pyrite-type MgO2, -1.5% (001) biaxial strain; GGA-PBEsol; lowest q = 0 optical phonon frequency ν_opt (minus sign if imaginary) 212.3 cm-1
InYTe2 (R3m, rhombohedral); MACE-MPA-0 (machine-learned potential); lowest q = 0 optical phonon frequency ν_opt (minus sign if imaginary) 47.47 cm-1
KAlSnO4 (I-4, tetragonal); PBEsol+D3(BJ) (remark: doubtful); hole effective mass m_h* harmonically averaged over directions 3.855 m₀
IrPb (Cmcm, orthorhombic); GGA-PBEsol; electronic density of states near the Fermi level (within about 0.4 eV) 0.636 states/eV per atom; highest phonon frequency at q = 0 for the cell used in the calculation 170.1 cm-1
CaIn2PbI3Br3 (P1); GGA-PBEsol; mean clamped-ion dielectric constant 5.040; n_∞ (orientational average) 2.245
Ta2Pt3 (Fmmm, orthorhombic); vdW-DF2; volume 17.8 Å^3/atom
rutile SnO2 (P4_2/mnm, tetragonal); PBEsol on HSE06 bands + SOC; isotropically averaged electron mobility μ_e at 300 K 378.2 cm² V⁻¹ s⁻¹; electron mobility in the ab plane at 300 K 324.6 cm² V⁻¹ s⁻¹; c-axis component of the electron mobility tensor at 300 K 485.3 cm² V⁻¹ s⁻¹; electron mobility μ_e in the loading direction at T = 300 K 485.3 cm² V⁻¹ s⁻¹; mean electron mobility transverse to the applied stress at 300 K 324.6 cm² V⁻¹ s⁻¹; vs experiment: electron mobility = 250 cm²/(V s) (bulk, approximate value), electron mobility = 260 cm²/(V s), electron mobility = 260 cm²/(V s) (approximate)
ZrPtSe2Te2 (C2/m, monoclinic); HSE12; calculated bandgap 0.00 eV
Sr2Se3 (I4_1md, tetragonal), pressurized to 2 GPa; GGA-PBEsol; volume 25.8 Å^3/atom
SbInF6 (R-3); GGA-PBEsol; elastic constant C33 35.48 GPa; elastic constant C44 20.01 GPa; Poisson's ratio from the Hill-averaged bulk and shear moduli -0.006; longitudinal wave velocity of the polycrystalline aggregate 2.522 km s⁻¹; speed of sound (shear waves, polycrystal) 1.789 km s⁻¹; Debye temperature Θ_D from the average sound velocity 220.9 K
SnSi5C6 (P3m1, trigonal), -2.4% (0001) biaxial strain; r²SCAN; volume 10.8 Å^3/atom
Mg2In2IBr3Cl2 (Fmmm, orthorhombic); GGA-PBEsol; m_e* 0.29 m₀
MgAg2GeS4 (I-42m, tetragonal); GGA-PBEsol (remark: doubtful); mean clamped-ion dielectric constant 7.056; n_∞ (orientational average) 2.656
Ni2AuIn (P4/mmm); LAK; calculated bandgap 0.00 eV
Mg6NPSb2 (Fm-3m); GAM; calculated min. direct gap 0.159 eV
Hf2NbPt (Fm-3m, cubic); GGA-PBEsol (remark: without LO-TO splitting); highest optical phonon frequency at Γ 185 cm-1
BaGaNbO5 (C2/c, monoclinic); GGA-PBEsol; m_e* 0.93 m₀
Sn2Ge3S2Se3 (R3m, rhombohedral); GGA-PBEsol (remark: doubtful: it relaxed to a cell whose proportions differ from the given one's by over 8%); elastic constant C11 104.9 GPa; elastic constant C12 24.29 GPa; elastic constant C13 32.95 GPa; elastic constant C33 56.75 GPa; elastic constant C44 -27.59 GPa
NaCdCl3 (Pm-3m); LAK; volume 28.5 Å^3/atom
Al5P3NSb (R3m, rhombohedral); GGA-PBEsol; lowest q = 0 optical phonon frequency ν_opt (minus sign if imaginary) 44.52 cm-1
orthorhombic SnS (Pnma, orthorhombic), +1% (100) biaxial strain; r²SCAN; length of lattice vector a 11.26 angstrom; b lattice parameter 3.994 angstrom; c lattice constant 4.595 angstrom; ρ 4.847 g/cc; average nearest-neighbor distance 2.638 angstrom; shortest Sn–neighbor distance in the first coordination shell 2.638 angstrom; vs experiment: SnS (Pnma): a = 11.4, b = 4.091, c = 4.21 Å (diffraction, on the paper's own axes); unstrained SnS (herzenbergite, Pnma): density = 5.2 g/cm³ (from X-ray cell)
SrCa2Mg6Sb6 (P-31m, trigonal); PET-OMat-S (machine-learned potential); compression modulus 40 GPa
B3PSb2 (P3m1, trigonal); GGA-PBEsol; formation energy per atom 0.24 eV atom⁻¹
AlB2N3 (I-4m2, tetragonal), (001) in-plane biaxial strain of +1%, no out-of-plane cell relaxation; HSE06+BSE; binding energy of the first direct exciton 0.333 eV; 589 nm refractive index with excitonic contributions included 2.188